1. fcc Ir: PBE DOS within ~0.4 eV of E$_{F}$ 0.991 states/eV per atom, free-carrier plasma energy averaged over all directions 10.37 eV, orientation-averaged ρλ product 3.746 10⁻¹⁶ Ω m² [measured: Ir (Fm-3m): product of resistivity and mean free path 3.8 10⁻¹⁶ Ω m² (film, 295 K, by Fuchs' model, Fuchs-Sondheimer fit of resistivity against thickness)]
2. WSSe, sheet, two layers, parallel, S over Se: PBE (remark: doubtful) electron affinity 3.15 eV
3. FeCoSb2PS (space group Pm), 1 + 1 superlattice: PBEsol D$_{calc}$ 7.205 g/cm3, mean nearest-neighbour distance 2.316 Å, lattice parameter along the a axis 5.049 Å, lattice parameter b 3.258 Å, cell length c 5.903 Å, lattice angle β of the conventional cell 90.24 °
4. AgTaO3 (space group Pm-3m): MACE-MPA-0 (machine-learned potential) ΔH$_{f}$ -2.14 eV atom⁻¹
5. vacancy-ordered double perovskite Cs$_{2}$WCl$_{6}$ (space group Fm$\bar{3}$m, No. 225): r2SCAN (remark: doubtful) DOS within ~0.4 eV of E$_{F}$ 0.811 states/eV per atom
6. MnFeNi2 (space group I4/mmm): r2SCAN (remark: doubtful: it includes the strain energy of another functional's geometry) ΔH$_{f}$ -0.13 eV atom⁻¹
7. tetragonal intermetallic Mo$_{6}$AlIr (space group P$\bar{4}$m2, No. 115), superlattice, 2/2 stacking: PET-MAD-S 1.6 (machine-learned potential) B$_{0}$ 197 GPa
8. SbGaSe$_{2}$S, two-dimensional crystal, bilayer, 180° twist, Se on top of S: HSEsol (remark: doubtful) electron affinity 4.75 eV
9. wolframite-type ScNbO4 (space group P2/c): LDA (remark: doubtful) mean nearest-neighbour distance 1.912 Å
10. orthorhombic scandium aluminum gallium nitride (Sc$_{4}$AlGaN$_{6}$) (space group Pmmn, No. 59), superlattice, 2/2 stacking: PBE mean bond length at the Al site for 6-fold coordination 2.160 Å
11. rhombohedral ZrNbCN (space group R3m, No. 160): PBE DOS within ~0.4 eV of E$_{F}$ 0.326 states/eV per atom
12. indium telluride (InTe), two-dimensional crystal, bilayer, parallel stacking, Te over Te: r2SCAN+D3(BJ) VBM depth below vacuum 5.44 eV
13. tetragonal Sn$_{2}$GeSiO$_{8}$ (space group I$\bar{4}$, No. 82): r2SCAN (remark: doubtful) harmonic mean of the directional hole effective masses 8.486 m_e
14. trigonal Ga$_{3}$AsSb$_{2}$ (space group P3m1, No. 156): revPBE+D3(BJ) (remark: doubtful) DOS within ~0.4 eV of E$_{F}$ 0.049 states/eV per atom
15. tetragonal sodium magnesium antimonide (NaMgSb) (space group P4/nmm, No. 129): PBEsol calculated energy gap 1.01 eV
16. BiSbSe2Te, sheet, two layers, parallel, Se over Se: PBEsol+D3(BJ) calculated E$_{g}$^dir 0.779 eV
17. Pb4GeCSn2 (space group P-4m2), 1 + 1 superlattice: PET-OMAD-S (machine-learned potential) B$_{0}$ 42 GPa
18. hexagonal cesium tin phosphide (CsSnP) (space group P6$_{3}$mc, No. 186): PET-OMAD-S (machine-learned potential) C$_{44}$ 19.28 GPa, highest zone-center phonon frequency of the computed cell 284.8 1/cm, ν$_{VRH}$ 0.265, polycrystalline longitudinal sound velocity 3.319 km/s, polycrystalline shear wave velocity 1.876 km/s, Debye temperature from elastic constants 194.8 K
19. hexagonal lanthanum germanide (LaGe$_{2}$) (space group P6/mmm, No. 191): LDA mean atomic volume 22.7 A^3/atom
20. Al2Ga2P3N (space group Amm2), 1 + 1 superlattice: LDA ΔH$_{f}$ -0.51 eV atom⁻¹
21. LiTaO3 (space group R-3c): PBE harmonic mean of the directional hole effective masses 1.791 m_e
22. half-Heusler DyPtBi: r2SCAN magnetic moment 1.63 μ_B/atom
23. rhombohedral Cs$_{2}$SnBr$_{3}$Cl$_{3}$ (space group R3m, No. 160), superlattice, 1/1 stacking: r2SCAN D$_{calc}$ 3.908 g/cm3, mean nearest-neighbour distance 2.809 Å, lattice parameter along the a axis 7.618 Å, cell length c 18.53 Å, avg. NN distance (Cl) 2.458 Å, avg. NN distance (Br) 2.625 Å
24. hexagonal NbWSe$_{2}$S$_{2}$ (space group P$\bar{6}$m2, No. 187), superlattice, 2/2 stacking: vdW-DF-cx mean atomic volume 19.5 A^3/atom